Calculated properties

HSE06 hybrid DFT run on LaLuAl2O6 (Pmma), Pmma order with 67% unlike pairs finished: calculated band gap = 5.77 eV
DFT-LDA run on monoclinic InBAl₂As₄ (Pm) finished: calculated band gap = 0.51 eV
DFT-LDA run on rhombohedral CdZnSe₂ (R3m), +1% biaxial strain parallel to (0001) finished: calculated band gap = 0.61 eV [lab value: unstrained CdZnSe2 (alloy, F-43m): band gap 2.1 eV (experimental value quoted from Adachi's 2009 compilation)]
DFT (PBE) run on hexagonal TaNbCo₆ (P6̄m2), uniaxial strain ∥ [0001]: +2.4% finished: calculated band gap = 0.00 eV
RPBE+D3 run on orthorhombic InGaS₂ (Pmn2₁) finished: calculated band gap = 1.59 eV
DFT (PBE) run on BaCaZrNbO6 (F-43m), on the lattice of BaSrZrNbO6 finished: calculated band gap = 0.00 eV
WC run on MgSn5O6, sheet finished: calculated band gap = 2.78 eV
HSE06 hybrid DFT run on SbVC2, sheet, +2.4% biaxial strain in its plane finished: calculated band gap = 0.81 eV
DFT (PBEsol) run on tetragonal CsMnSb (P4/nmm) finished: calculated band gap = 0.60 eV
r2SCAN meta-GGA run on cubic BaSrZrTiO₆ (F4̄3m), +2% (001) biaxial strain, out-of-plane dimension fixed finished: calculated band gap = 2.69 eV
PBE+D3 run on trigonal GaIn₅N₆ (P3m1), uniaxial strain ∥ [0001]: -2.4% (remark: doubtful: so small a gap may close between the k-points) finished: calculated band gap = 0.09 eV
PBE0@PBE run on orthorhombic Cd₃ZnTe₂Se₂ (Cmm2) finished: calculated band gap = 1.92 eV
DFT (PBEsol) run on rhombohedral Zn₂SSe (R3m), at 3 GPa finished: calculated band gap = 1.55 eV
r2SCAN meta-GGA run on GeSi3O8 (Cmmm) finished: calculated band gap = 4.34 eV
PBE+D3(BJ) run on hexagonal NaCl (table salt) (P6₃/mmc) finished: calculated band gap = 4.74 eV [lab value: NaCl (Fm-3m): optical gap 7.9 eV (lowest absorption peak)]
HSEsol run on hexagonal InS (indium(II) sulfide) (P6₃/mmc) finished: calculated band gap = 1.53 eV [lab value: InS (orthorhombic, Pnnm): band gap 1.9 eV]
DFT (PBEsol) run on InGa2AlP4 (Pm), +1.5% biaxial strain in the (010) plane, other dimensions held finished: calculated band gap = 0.80 eV
PBE0@PBE run on rhombohedral AgInPt₃O₈ (R3m) finished: calculated band gap = 3.19 eV
HSE06@PBE run on orthorhombic SiO₂ (silicon dioxide) (Pna2₁) finished: calculated band gap = 7.43 eV [lab value: SiO2 (phase not stated): band gap 9.0 eV (300 K)]
HSE06 hybrid DFT run on tetragonal Cd₃STe₂ (I4̄m2), -1% biaxial strain parallel to (100) finished: calculated band gap = 1.34 eV
LDA (VWN) run on trigonal YGaAlN₃ (P3m1), same cell size and shape as YScAlN₃ finished: calculated band gap = 1.02 eV
HSE06@PBE run on Sn2SO5 (C2/m) finished: calculated band gap = 3.35 eV
PBE+D4 run on SrZnPF (P4/nmm) finished: calculated band gap = 0.88 eV
PW91 run on cubic argentous oxide (Pn3̄m), uniaxial strain ∥ [110]: +1.5% finished: calculated band gap = 0.00 eV [lab value: unstrained Ag2O (Pn-3m): band gap 1.2 eV]